{"formula": "monoclinic Ga2Al2SnO8", "sg": "#12", "case": "neutral gallium vacancy (V_Ga), 39 atoms per supercell", "xc": "r2SCAN", "total spin moment m_s of the cell [Bohr magnetons]": 3, "maximum local spin moment [Bohr magnetons]": 0.809}
{"formula": "NbMo2", "sg": "P-3m1", "case": "(0001) surface, 8.4 Å film", "xc": "rVV10", "computed energy band gap [eV]": 0.00}
{"formula": "In2Ga4PSb5", "sg": "Pm", "case": "Hg substituting for In (next to 4 Sb), 1 in 4", "xc": "PBEsol", "density of states within about 0.4 eV of the Fermi energy [states/eV per atom]": 0.154}
{"formula": "tetragonal IrCuAl4", "sg": "#97", "case": "ruthenium substitutional on iridium (Ru_Ir), substitution level 1/4", "xc": "PBE", "density of states within about 0.4 eV of the Fermi energy [states/eV per atom]": 0.427}
{"formula": "orthorhombic ordered Zr0.5Ti0.5Pb", "sg": "#51", "xc": "TPSS", "remark": "doubtful", "density of states within about 0.4 eV of the Fermi energy [states/eV per atom]": 0.679}
{"formula": "orthorhombic hafnium(IV) silicate", "sg": "#65", "xc": "revTPSS", "remark": "doubtful: it includes the strain energy of another functional's geometry", "heat of formation [eV per atom]": -2.96, "experiment": "HfSiO4 (hafnon (zircon structure), I41/amd): formation enthalpy -2050.6 kJ/mol (298 K, drop solution calorimetry)"}
{"formula": "zinc monoselenide", "xc": "MACE-MPA-0+D3(BJ) (machine-learned potential)", "atomic volume [Å3/atom]": 22.8, "experiment": "volume 22.76 Å³/atom (diffraction)"}
{"formula": "α-quartz SiO2", "sg": "P3121", "xc": "PBEsol", "heat of formation [eV per atom]": -2.88, "experiment": "formation enthalpy -911 kJ/mol, or -3.15 eV/atom (α-quartz, 298 K)"}